DFT results

Formula	Symmetry	experimental value	Method	Remark	Theoretical band gap [eV]
Mg4TeSe3	R3m	-	r²SCAN+rVV10	-	2.2
SrTa6O16	Amm2	-	r²SCANh	-	3.7
cubic SnZrSrBaO6	F-43m	-	DFT-HSE06	-	6.1
orthorhombic Sn2BaS5	Pccn	Sn2BaS5 (orthorhombic): band gap = 2.35 eV (single crystal, approximate value)	DFT-HSE06	-	2.5
CdGa4P4S	R3m	-	DFT-HSE06	-	2.3
tetragonal Ti4NdSr2NaO12	P-42m	-	r²SCAN+rVV10	4f levels left out	2.4
monoclinic MgB2O4	P2_1/c	-	DFT-HSE06	-	8.1
monoclinic ordered Ba1.5Sr0.5MgSi2O7	Cm	-	DFT-r2SCAN	-	5.2
monoclinic Ta3LiO8	P2_1/c	-	DFT-HSE06	-	5.3
hexagonal AuLuO2	P6_3/mmc	-	DFT-HSE06	-	3.5
orthorhombic AlIn2N3	Cmc2_1	-	G0W0 with spin-orbit coupling	-	2.2
AgCd2AlTe4	I-42m	-	DFT-HSE06	-	1.8
trigonal Pb2GeTeSe2	P3m1	-	DFT-HSE06	-	0.9
zircon-type CrCaO4	-	-	DFT-HSE06	-	3.8
monoclinic Zn3SeS2	Cc	-	DFT-HSE06	-	2.9
monoclinic Mg6Te5Se	C2/m	-	DFT-HSE06	-	1.2
cubic RuTcZrSc	F-43m	-	DFT-r2SCAN	-	0.0
scheelite-type CaSeO4	-	-	HSE06+D3	-	6.0
monoclinic Zn2Na3SbO6	C2/m	-	DFT-r2SCAN	-	2.8
AlGeO3	P-31m	-	DFT-HSE06	-	3.9
In10SnS14	Pm	-	DFT-HSE06	-	1.7
rhombohedral In10MgO16	R3m	-	DFT-r2SCAN	-	1.5
2H-MoS2	P63/mmc	-	G0W0 with spin-orbit coupling	-	1.4
chalcopyrite CdSiP2	-	band gap = 2.2 eV	DD-r²SCANH with spin-orbit coupling	-	2.1